compound  symmetry  case  theory  remark  result  measured
orthorhombic HfZr2Co3Ni3Ga3  Imm2  -  TM  -  N(E) within ~0.4 eV of EF 0.505 states/eV per atom; spin polarisation in the vicinity of the Fermi level -10.02 %; largest on-site spin moment 1.239 Bohr magnetons  -
Cr3Si-type Mo3Sn  -  -  PBEsol  without LO-TO splitting  ω_max(Γ) 244 1/cm  -
rhombohedral Ga3Al2PAs4  R3m  -2.4% [11-20] uniaxial strain, lateral dimensions fixed  HSE06  -  calculated band-gap energy 1.85 eV  -
monoclinic AgSe2O5  C2/c  -  SevenNet-0+D3(BJ) (machine-learned potential)  -  enthalpy of formation -0.63 eV per atom  -
KCaSb  P4/nmm  -  HSE06  -  mean atomic volume 39.4 Å^3/atom  -
hexagonal molybdenum mononitride (MoN)  P6_3/mmc  -0.5% uniaxial strain parallel to [0001]  r²SCAN+D3(BJ)  -  N(E) within ~0.2 eV of EF 0.352 states/eV per atom; elastic strain energy 0.501 meV atom⁻¹; uniaxial stress σ (positive in tension) -3.276 GPa  -
tetragonal AuAg3  I4/mmm  -  r2SCAN  -  N(E) within ~0.2 eV of EF 0.254 states/eV per atom; avg. Fermi velocity vF 13.28 10⁵ m/s  -
rhombohedral potassium iododichloride (KICl2)  R-3m  -  PBEsol  -  C13 7.11 GPa; C33 12.53 GPa; C44 7.36 GPa; Hill-averaged Poisson ratio 0.356; aggregate compressional wave velocity VP 2.238 km/s; polycrystalline shear wave velocity 1.058 km/s  -
TiTa2Nb3N6  P3m1  -  PBEsol  -  N(E) within ~0.4 eV of EF 0.305 states/eV per atom; G_VRH 218.3 GPa; VRH Young's modulus 537.7 GPa; C11 602.6 GPa; C12 215.8 GPa; C13 139.3 GPa  -
monoclinic YSc3Al4Ge4  Cm  -  r²SCAN-L  -  N(E) within ~0.4 eV of EF 0.328 states/eV per atom  -
hexagonal HfNb2  P-6m2  -  PBEsol  -  C44 -2.86 GPa; direction-averaged Drude plasma frequency 4.989 eV; in-plane Drude plasma frequency 5.105 eV; c-axis Drude plasma frequency 4.749 eV; bulk resistivity × MFP, directional mean 8.351 10⁻¹⁶ Ω m²; in-plane ρλ product 7.603 10⁻¹⁶ Ω m²  -
CuO  F-43m  -2.4% uniaxial strain along [110]  HISS  doubtful: the cells may differ in a second way, such as a distortion that only some of them made, so their differences needn't come from the stated change  mean atomic volume 11.7 Å^3/atom  unstrained CuO (C2/c): volume = 9.85 Å³/atom (diffraction)
trigonal NbSi2C3  P3m1  -  PBEsol  -  enthalpy of formation 0.03 eV per atom  -
trigonal dimagnesium titanate (Mg2TiO4)  P-3m1  under +4.5% shear between [1-100] and [0001]  PBEsol  -  lowest ω_opt(Γ) (< 0 if imaginary) 90.45 1/cm; mean clamped-ion dielectric constant 3.517; static refractive index n(0) averaged over directions 1.875  unstrained Mg2TiO4 (cubic, Fd-3m): refractive index = 1.959 (at 589 nm)
trigonal CdBeZn2S4  P3m1  -  r²SCAN+D3(BJ)  -  mean atomic volume 19.2 Å^3/atom  -
orthorhombic BaZnGa  Imm2  -  HSE03+SOC  -  mean atomic volume 27.0 Å^3/atom  -
orthorhombic Bi4Se3O4  Amm2  under biaxial strain of -2.4% in the (010) plane  DD-RSH-CAM  -  calculated lowest direct bandgap 1.728 eV  -
trigonal Nb3Se2Te4  P3m1  -  r²SCAN+rVV10  -  length of lattice vector a 3.601 Å; cell parameter along the c axis 21.05 Å; crystal density 6.652 g/cm3; average nearest-neighbour interatomic distance 2.736 Å; shortest Te–neighbor distance in the first coordination shell 2.787 Å; maximum first-shell bond length around tellurium 2.790 Å  -
monoclinic GaSeI  P2_1/m  -  HSE06+D3  -  mean atomic volume 34.3 Å^3/atom  -
tetragonal IrAgCu2  P4/mmm  at p = 2.5 GPa  PBEsol  -  lowest ω_opt(Γ) (< 0 if imaginary) 93.09 1/cm  -
MgCdZnS3  R3m  +2% uniaxial strain along [11-20], other dimensions held  PBEsol  without LO-TO splitting  ω_max(Γ) 349 1/cm  -
monoclinic MgCdHgZnSe4  Pm  -  DSH  -  calculated band-gap energy 2.10 eV  -
trigonal LiScSTe  P3m1  -  r2SCAN  -  calculated band-gap energy 1.28 eV  -
Cd3HgS3Se  Amm2  -  r2SCAN  -  electron effective mass 0.10 m_0  -